Calculated properties

Crystal  Symmetry  Case  Functional  Remark  Result  measured
δ-TiH2  Fm-3m  neutral Ti vacancy, 48-atom cell  PBE  -  near-Fermi-level density of states (DOS, window half-width ≈ 0.4 eV) 0.406 states/eV per atom  -
AlGa3P4  P-43m  -  PET-MAD-S 1.6 (machine-learned potential)  -  volume per atom 20.3 Å³/atom  -
NaAg2Br2I  P3m1  neutral iodine vacancy (V_I), 24-atom simulation cell  PBE+D3(BJ)  doubtful: the moment doesn't fit the electron count, so bands are partly filled on this k-mesh  total spin moment ms of the cell 0.555 μ_B; maximum local spin moment 0.124 μ_B  -
Mg2TiGeO6  R3  neutral titanium-on-magnesium antisite (Ti_Mg) (site 1 of 2), 40-atom simulation cell  PBEsol  -  average nearest-neighbor outward relaxation at the defect site -0.044 Å; largest host-atom relaxation distance 0.087 Å  -
SiC  Cm  -  RPBE  -  theoretical energy gap 0.00 eV  SiC (2H, P63mc): band gap 3.2 eV
MgAl2  P-3m1  (10-11) surface, 7.6 Å film  PBEsol  -  surface energy 0.80 J m-2  -
(11-20) L11 PtCo surface  R-3m  8.1 Å thick  PBE  -  E_vac − EF 4.85 eV  -
PdAu  R-3m  neutral gold vacancy (V_Au), in-plane biaxial strain of +1%, (0001) orientation (pseudocubic {111}), 32-atom simulation cell, Au-rich growth conditions  PBEsol  doubtful  formation enthalpy 1.46 eV  -
InGaN2  R-3m  scandium replacing indium (Sc_In), 1 of 7 replaced  HSE06+D3(BJ)-ATM  -  theoretical maximum bandgap in the neighbourhood of the Fermi energy 1.860 eV; theoretical energy gap between occupied and unoccupied states 1.860 eV  In0.5Ga0.5N (alloy, wurtzite, P63mc): band gap 1.75 eV (film, 295 K, optical absorption)
ZrTiC2  R-3m  phosphorus replacing carbon (P_C), P doping level: 7.14%  WC  -  near-Fermi-level density of states (DOS, window half-width ≈ 0.4 eV) 0.190 states/eV per atom  -
Li3AlGa2S6  C2  isolated sheet, 3L  PBE+D3(BJ)  -  energy of cleavage 0.36 J m-2  -
(100) La2Bi surface  I4/mmm  9.3 Å thick  PET-OMAD-S (machine-learned potential)  -  surface energy 0.59 J m-2  -
TiVC2  R-3m  -  PBE  -  length of lattice vector a 2.996 Å; c-axis length 14.72 Å; density 5.349 g/cc; nearest-neighbor distance averaged over all atoms 2.108 Å; shortest interatomic distance 2.095 Å  -
(010) CuSc surface  Cmcm  9.9 Å thick  PBE  -  near-Fermi-level density of states (DOS, window half-width ≈ 0.2 eV) 0.908 states/eV per atom  -
MgZnAl4O8  F-43m  -  LDA  doubtful: it includes the strain energy of another functional's geometry  formation energy referenced to the Fd-3m phases of ZnAl2O4 and MgAl2O4 -1.869 meV per atom  -
Ge2PBr  Pmn21  sheet, 1 layer  PBE  -  electron affinity 4.27 eV  -
AuSn4  -  thin film exposing the (001) face, thickness of about 10 Å, with substitution of the outermost Sn by Pd  optB88-vdW  -  theoretical energy gap 0.00 eV  -
Sc3InN4  P21/m  -  PBE  -  formation energy from the elements -1.33 eV per atom  -
MgZn2Te3  P3m1  -  PBEsol  -  length of lattice vector a 4.366 Å; c-axis length 10.80 Å  -
ScAlIn2O6  Cm  -  PBEsol  -  theoretical energy gap 2.20 eV  -
(100) RuCoGeSi surface  P21  9.2 Å thick  PBEsol  -  near-Fermi-level density of states (DOS, window half-width ≈ 0.2 eV) 0.528 states/eV per atom; maximum local spin moment 0.000 μ_B  -
Ga3Al2As2Sb3  Cm  -  PBEsol  -  K0 59 GPa  -
RuIr  C2/m  -  PBEsol  -  near-Fermi-level density of states (DOS, window half-width ≈ 0.2 eV) 0.895 states/eV per atom; mean Fermi velocity ⟨vF⟩ 6.592 10⁵ m/s  -
MgV2O6  C2/m  (010) surface, 5.2 Å film  PET-MAD-S 1.6 (machine-learned potential)  -  surface energy 0.46 J m-2  -
Cs6Y2ScAs3Se3  P-62m  -  PBEsol  -  volume per atom 41.3 Å³/atom  -
TiSn2NbS8  P3m1  Bi substituting for Sn (site 2 of 2), 1 in 6  MACE-MPA-0 (machine-learned potential)  doubtful: it includes the strain energy of another functional's geometry  ΔE_sub 1.30 eV  -
Fe2Ni  I4/mmm  molybdenum replacing iron (Mo_Fe), -2% (001) epitaxial strain, dopant fraction 1/18  PET-OMat-S (machine-learned potential)  -  ΔE_sub 0.41 eV  -
FeCo3PtNi3  P-4m2  -  PBEsol  -  near-Fermi-level density of states (DOS, window half-width ≈ 0.4 eV) 1.092 states/eV per atom; spin polarization near the Fermi level -54.07 %; maximum local spin moment 2.646 μ_B  -
AuTlGa  Imma  -  PET-OMAD-S (machine-learned potential)  -  volume per atom 20.7 Å³/atom  -
MnP-type PtSi  -  neutral platinum interstitial (Pt_i), 32-atom simulation cell, Si-rich chemical potentials  PBE  -  formation enthalpy 3.14 eV  -
Pt3Zn3Ge2  Pm  magnesium replacing zinc (Mg_Zn) (next to 5 Pt and 1 Zn), 1 of 12 replaced  PBE  -  near-Fermi-level density of states (DOS, window half-width ≈ 0.4 eV) 0.318 states/eV per atom  -
MgZnSnGeO6  R3  -  PBEsol  -  density 5.924 g/cc; nearest-neighbor distance averaged over all atoms 1.953 Å; length of lattice vector a 5.137 Å; c-axis length 13.88 Å; average nearest-neighbor distance around Ge (CN = 6) 1.925 Å; average nearest-neighbor distance around Sn (CN = 6) 2.080 Å  -